Computed values

According to r²SCAN, LuMnCoSi2 (#129) (remark: the magnetic order is undecided) has a largest local moment of 2.29 μ_B, a spontaneous magnetization of 0.34 T, a spin polarization ratio at the Fermi energy (absolute value) of 5 % and a ferromagnetic stabilization energy relative to the lowest competing magnetic order of 1 meV per magnetic atom.
At the r2SCAN+U level, Lu3Cu2FeO7 (#156) shows a formation energy of -2.71 eV/atom.
According to r²SCAN, Ru2MnSn (#225) has a largest local moment of 3.63 μ_B, a spontaneous magnetization of 0.00 T, a spin polarization ratio at the Fermi energy (absolute value) of 0.00 % and a ferromagnetic stabilization energy relative to the lowest competing magnetic order of -108 meV per magnetic atom. As measured, Ru2MnSn (Fm-3m) has an ordered moment of 3.4 μB (for Mn, 15 K, neutron powder diffraction).
At the r²SCAN level, Nb3Al (P42/n) shows a formation energy of -0.09 eV/atom. Measurements on Nb3Al (Pm-3n) find a formation enthalpy of -77 kJ/mol (powder, 298 K, Knudsen effusion vapour pressure).
At the r2SCAN+U level, NiSc3O6 (#146) (remark: the magnetic order is undecided) shows a total magnetic moment per atom of 0.10 μ_B/atom.
According to r²SCAN, Mo4C (#14) has a density of 9.49 g/cm³, an energy relative to the most stable decomposition products of 138 meV atom⁻¹, an E_coh of 5.97 eV/atom and a total DOS at the Fermi energy of 0.68 per eV per atom.
According to HSE06, NaScGaZr2N5 (#156) has a computed band gap of 1.86 eV.
According to r²SCAN, palladium hydride(111) surface (#225) has a surface formation energy of 0.54 J/m2.
According to HSE06, YMnSiO5 (#15) has a mean altermagnetic spin-splitting energy calculated with the HSE06 hybrid functional of 0.081 eV.
According to r2SCAN+rVV10, NaHgAs (#139) has a formation energy of -0.26 eV/atom.
According to a study of an altermagnet's splitting in HSE06 (with r2SCAN's k-mesh correction), copper metaphosphate (#15) (remark: from a coarse k-mesh) has a mean altermagnetic spin-splitting energy calculated with the HSE06 hybrid functional of 0.019 eV.
According to r2SCAN+rVV10, CuSc2Te2F4 (#141) has a density of 4.81 g/cm³, an E_coh of 5.12 eV/atom and a total DOS at the Fermi energy of 0.171 per eV per atom.